Calculated properties

[DFT (r2SCAN)] cubic double perovskite Ba₂HoO₆Os: volume = 14.6 Å3/atom
[DFT (r2SCAN)] GdPdSi in No. 187: largest site-resolved magnetic moment = 7.09 μB, magnetization = 0.00 T, absolute value of the spin polarization at EF = 0.0 %, E(lowest non-FM order) − E(FM) = -8 meV per magnetic atom
[DFT-PBE] GaLi₅ in No. 164: mass per unit volume = 1.71 g/cc, cohesive energy = 1.93 eV/atom, DOS at the Fermi level = 0.43 per eV per atom
[G0W0 from r2SCAN] Ba₂P₂Zn in No. 72: minimum direct band gap Eg (G0W0 on r2SCAN) = 1.58 eV, Eg,dir − Eg (G0W0 on r2SCAN) = 0.16 eV
[hybrid DFT (HSE06)] Cl₂STe₇ in No. 1: theoretical band gap = 1.35 eV
[r2SCAN+rVV10] LiAlSi in F-43m: E_f = -0.25 eV/atom
[DFT-PBE] Ag₂GeK₂S₄ in No. 70: magnetic moment = 0.00 Bohr magnetons per atom
[DFT (r2SCAN)] Mn₃N₄Si in No. 121: E_f = -0.71 eV/atom
[r2SCAN+rVV10] CsGaSn2S6 in P1: E_f = -0.82 eV/atom
[hybrid DFT (HSE06)] AlNaSe₂ in No. 140: theoretical band gap = 3.22 eV
[r2SCAN+U] Cl₄MnTi in No. 15: volume = 23.7 Å3/atom
[DFT (r2SCAN)] Ag₂F₆IrLi in No. 148, gap: HSE06, wavelength: 589, thickness: 500: theoretical Kane energy EP of the lowest direct interband transition = 0.00 eV
[DFT-PBE] Ni₃Te₄ in No. 227: magnetic moment = 0.00 Bohr magnetons per atom
[r2SCAN+U] CoFeF6 in Imma: largest site-resolved magnetic moment = 4.08 μB, magnetization = 0.00 T, E(lowest non-FM order) − E(FM) = -95 meV per magnetic atom
[DFT (r2SCAN)] Au₄Mg₃Zr in No. 229: magnetic moment = 0.00 Bohr magnetons per atom
[DFT-PBE] LaMnO₃ (lanthanum manganese oxide) in No. 62: E_f = -2.61 eV/atom [measured: formation enthalpy -1425 kJ/mol (298.15 K, experimental standard enthalpy)]
[DFT (r2SCAN)] K₂SnZn in No. 63: mass per unit volume = 3.07 g/cc, cohesive energy = 1.86 eV/atom
[r2SCAN+D4] α-GeTe in R3m: mass per unit volume = 5.94 g/cc [measured: density 6.18 g/cm³ (rhombohedral, 300 K)]
[DFT (r2SCAN)] CeCoGe in P4/nmm: E_f = -0.58 eV/atom
[r2SCAN, under hydrostatic pressure] VO2(M1) in P21/c: bulk modulus from hydrostatic compression = 217 GPa
[hybrid DFT (HSE06)] BeK₂O₈S₂ in No. 1: theoretical band gap = 6.29 eV
[hybrid DFT (HSE06)] Ba₄O₁₁Sr₂Ta₂ in No. 38: E_f = -2.98 eV/atom
[DFT (r2SCAN)] CaMn₂N₂ in No. 164: theoretical band gap = 0.37 eV
[DFT (r2SCAN)] Be₂FeNiSi in No. 107: mass per unit volume = 5.72 g/cc, energy above the convex hull of competing phases = 93 meV/atom, cohesive energy = 4.58 eV/atom, DOS at the Fermi level = 0.24 per eV per atom
[r2SCAN+rVV10] EuBr₂ (europium dibromide) in No. 225: volume = 32.3 Å3/atom
[r2SCAN+U] AgCrF₄ in No. 14: volume = 13.2 Å3/atom
[RPBE] Fe₂ScSi₂ in No. 139, compare: elements: volume calculated with the RPBE functional = 14.29 Å3/atom, formation energy computed using the RPBE functional = -0.572 eV/atom, RPBE max. site moment = 0.89 μB [measured: Fe2ScSi2 (Pbcm): volume 13.44 Å³/atom (diffraction)]
[r2SCAN+U] CoNaO₆SiV in No. 5: E_f = -2.38 eV/atom
[DFT-PBE] IrMnNi in No. 44: E_f = -0.14 eV/atom
[DFT-PBE] FeH₃Tb in No. 221, nonmagnetic calculation: volume = 8.7 Å3/atom
[r2SCAN+rVV10] Pd₂Rb₃Sc₃Se₁₀ in No. 8, nonmagnetic calculation: volume = 28.3 Å3/atom
[r2SCAN+rVV10] ZnIn2SiP4 in I-42m: theoretical band gap = 1.84 eV